First-principles data

According to LAK, TiNb3Rh6Al2 (space group P-3m1) has a DOS within ~0.4 eV of EF of 0.746 states/eV per atom.

According to PBE+D3, Au5CuSn6 (space group P-3m1) (+1.6% biaxial strain in the (0001) plane) has a DOS within ~0.4 eV of EF of 0.346 states/eV per atom.

According to DFT (PBEsol), NaVS2 (space group C2/m) (+3% biaxial strain in the (001) plane) (remark: doubtful) has a DOS within ~0.4 eV of EF of 0.720 states/eV per atom.

At the DFT (PBE) level, SnW3Se6Te2 (space group Pm) shows a DOS within ~0.4 eV of EF of 0.257 states/eV per atom.

According to PW91, CaHf2W2S6 (space group P4/mmm) (at 5 GPa) has a DOS within ~0.4 eV of EF of 0.337 states/eV per atom.

At the DFT (PBEsol) level, YVO3 (space group Pnma) (started as P21/c) shows a DOS within ~0.4 eV of EF of 0.477 states/eV per atom, an electron spin polarization in an energy window around EF of 97.20 %, a maximum atom-resolved spin moment of 1.769 Bohr magnetons and a ΔE relative to Pnma of 0.00 meV atom⁻¹. As measured, it has an ordered moment of 1.72 μB (low-temperature perovskite phase (below 75 K), single crystal, for V, neutron diffraction magnetic refinement).

According to DFT (PBE), TiAl2NbCo8 (space group P3m1) has a DOS within ~0.4 eV of EF of 1.174 states/eV per atom, an electron spin polarization in an energy window around EF of -21.89 % and a maximum atom-resolved spin moment of 0.723 Bohr magnetons.

At the DFT (PBEsol) level, TaNbN2 (space group P-6m2) shows a DOS within ~0.4 eV of EF of 0.096 states/eV per atom and an energy difference ΔE with respect to the Pmm2 ordered configuration of 0.946 meV atom⁻¹.